[r2SCAN meta-GGA] hexagonal Y3Ni2AuIn3 (P-62m, #189): Re ε_r at 633 nm wavelength = 3.8, dielectric loss factor ε″ at 633 nm wavelength = 26
[r²SCAN shifted to the HSE06 gap] double perovskite Nd2MgTiO6: refractive index at 22° from [001] at a wavelength of 589 nm = 2.11, index of refraction along b at a wavelength of 589 nm = 2.14, principal refractive index at 589 nm (13° from a) = 2.15
[r2SCAN meta-GGA] Y3Mg3Cu2Au (P-62m): shear modulus μ = 22.7 GPa, Young's modulus (Y) = 61.1 GPa, Poisson's coefficient ν = 0.35, density = 5.60 g/cc, bulk modulus (K) = 66.8 GPa, Ranganathan–Ostoja-Starzewski anisotropy index = 1.1
[r2SCAN meta-GGA] Sc3MgGa12 (P4/mmm): calculated VBM–CBM gap = 0.00 eV
[r²SCAN+U+rVV10] MoC3OS2Cl7 (Pc): magnitude of C_Q(O) = 0.925 MHz, highest pure quadrupole resonance frequency of oxygen = 0.268 MHz
[r²SCAN+U] monoclinic Yb2Be2NiSi2O10 (P21/c, #14): net magnetic moment μ = 0.00 μB/atom
[r2SCAN meta-GGA] hexagonal Os2B3 (P63/mmc, #194): absorptive part of the interband relative permittivity at 0.5 eV = 17, absorptive part of the interband relative permittivity at 0.75 eV = 21, absorptive part of the interband relative permittivity at 1 eV = 16, absorptive part of the interband relative permittivity at 1.25 eV = 13, absorptive part of the interband relative permittivity at 1.5 eV = 13, absorptive part of the interband relative permittivity at 2 eV = 9.9
[r2SCAN meta-GGA] rhombohedral Sr4Rh9Ga5 (R-3m, #166): average Bader charge of Sr = 1.33 e, average Bader charge of Rh = -0.77 e, average Bader charge of Ga = 0.33 e
[r²SCAN+rVV10] monoclinic K2ErBiSe4 (P2/m, #10): potassium 3p occupation number per atom = 6.0, occupied K 3p band center relative to the valence band maximum = -13.29 eV, erbium 5d occupation number per atom = 1.8, bismuth 6s occupation number per atom = 2.0, occupied Bi 6s band center relative to the valence band maximum = -9.73 eV, bismuth 6p occupation number per atom = 2.2
[r²SCAN+rVV10] monoclinic BiInS2 (P21/m, #11): EFG tensor eigenvalue V_zz for Bi = -30.7 ×10²¹ V/m², Bi quadrupolar asymmetry parameter η_Q = 0.37, magnitude of C_Q(Bi) = 313 MHz, highest pure quadrupole resonance frequency of bismuth = 51.6 MHz, EFG tensor eigenvalue V_zz for In = -16.6 ×10²¹ V/m², In quadrupolar asymmetry parameter η_Q = 0.40
[r2SCAN meta-GGA] orthorhombic Hf3Al5 (Pmmm, #47): calculated VBM–CBM gap = 0.00 eV
[r2SCAN meta-GGA] tetragonal ZrTaC2 (P4/mmm, #123): ΔH_f = -0.85 eV/atom
[r2SCAN meta-GGA] Rh4InAs3 (Imm2): compression modulus = 171 GPa
[r2SCAN meta-GGA] ScAuGe (F-43m): mean atomic volume = 20.2 A^3/atom; vs lab value: ScAuGe (P63mc): volume 18.34 Å³/atom (diffraction)
[r2SCAN meta-GGA] monoclinic SrAl4O7 (C2/c, #15): energy separation between the two highest valence bands = 0.67 eV
[r2SCAN meta-GGA] YPdIn5 (P4/mmm): DOS at E_F = 0.40 per eV per atom